Simulation summary

With r²SCAN, we obtain for CuO (P6₃mc) an elastic Debye temperature of 282.9 K. Measurements on CuO (C2/c) find a Debye temperature of 390 K (calorimetric, low-temperature heat capacity).

Calculations on wurtzite ZnO (P63mc) with HSE03 yield a calculated smallest direct gap of 2.262 eV. Experimentally, ZnO (P63mc) has a band gap of 3.2 eV (300 K).

With PBE, we obtain for CuZnSn₂O₆ (R3) a density of 6.496 g/cm³, a mean distance to the nearest neighbour of 2.061 Å, a lattice constant a of 5.365 Å, a lattice constant c of 14.22 Å and a mean distance from the Cu site to its 6 nearest neighbours of 2.158 Å.

Calculations on ordered PbS₀.₅Se₀.₅ (P4/nmm) with LDA yield a lowest optical phonon at the zone centre (negative if imaginary) of 17.06 cm⁻¹.

With GLLB-SC, we obtain for MgCu2SnS4 (I-4) (-0.75% uniaxial strain along [001]) a mean electron effective mass of 0.20 electron masses.

With MACE-MPA-0+D3(BJ) (machine-learned potential), we obtain for Tl₂Ga₂Se₃Te (P3m1) a formation energy of -0.3 eV per atom.

With WC, we obtain for hcp Ir (P6₃/mmc) (-3% biaxial strain in the (11-20) plane) a density of states within about 0.2 eV of the Fermi level of 1.209 states/eV per atom.

With rev-vdW-DF2, we obtain for ordered GeS₀.₂₅Se₀.₇₅ (Pm) (-1% biaxial strain in the (001) plane) a longest distance from S to its first shell of neighbours of 2.496 Å and a strain normal to the (001) plane of 0.359 %.

Calculations on LiNbO3-type ZnSnO₃ (R3c) with PBE0@PBE yield a calculated band gap of 3.8 eV. When it is measured, the band gap is 3.4 eV.

Calculations on BaHf₃O₆ (P4/mmm) with PBEsol yield a density of 9.444 g/cm³, a mean distance to the nearest neighbour of 2.175 Å, a lattice constant a of 4.086 Å, a lattice constant c of 8.098 Å and a mean distance from the Hf site to its first shell of neighbours of 2.403 Å.

With HSEsol, we obtain for Bi₂AlFeO₆ (R3) (remark: not the ground state) a net magnetic moment of 0.5 μB per atom.

Calculations on Cs₂CuNbSe₄ (Fddd) (+4.5% uniaxial strain along [001]) with PBEsol yield a volume of 33 Å³ per atom. Experiment gives unstrained Cs2CuNbSe4 (Fddd) a volume of 33.39 Å³/atom (293 K, diffraction).

With PBEsol, we obtain for CdBeF₄ (Cmmm) a hole mass (harmonic mean over directions) of 1.415 m_e.

Calculations on Ti (P6/mmm) (+3% biaxial strain in the (10-10) plane, other dimensions held) with r²SCAN (remark: without LO-TO splitting) yield a highest zone-center phonon frequency of 218 cm⁻¹.

Calculations on Gd2NiRuO6 (P21/c) with PBE+U yield a formation energy of -2.6 eV per atom.

Calculations on PbGe4 (I-4m2) (+3.6% biaxial strain in the (001) plane) with PW91 yield a calculated band gap of 0.0 eV.

Calculations on ZrHfO4 (P-4m2) (at 6 GPa) with HSE06@PBE yield a calculated smallest direct gap of 6.387 eV.

Calculations on CoCu (Pm-3m) with PBEsol yield a density of 9.359 g/cm³, a mean distance to the nearest neighbour of 2.417 Å, a lattice constant a of 2.791 Å and a mean distance from the Co site to its 8 nearest neighbours of 2.417 Å.

With HSE06@PBE, we obtain for Ga3AlAs4 (I-42m) a calculated smallest direct gap of 1.490 eV. Experimentally, Ga0.75Al0.25As (alloy, F-43m) has a band gap of 1.81 eV (film, 300 K, direct, reflectivity).

Calculations on CuPt-ordered InP₀.₅As₀.₅ with PET-OMat-S (machine-learned potential) yield a formation energy of -0.2 eV per atom.

Calculations on ordered Sc₀.₅In₀.₅N (P4/mmm) (-2% uniaxial strain along [110]) with PBEsol yield a mean transverse strain of 0.595 %.

With HSEsol, we obtain for PbSnBi₂ (R3m) a calculated band gap of 0.0 eV.

With PBE0@PBE, we obtain for cubic Rb₂TeI₆ a calculated band gap of 2.6 eV. In the lab, Rb2TeI6 (P4/mnc) shows an optical gap of 1.43 eV (optical).

With PBE, we obtain for YInSi2O7 (C2) a calculated smallest direct gap of 3.481 eV.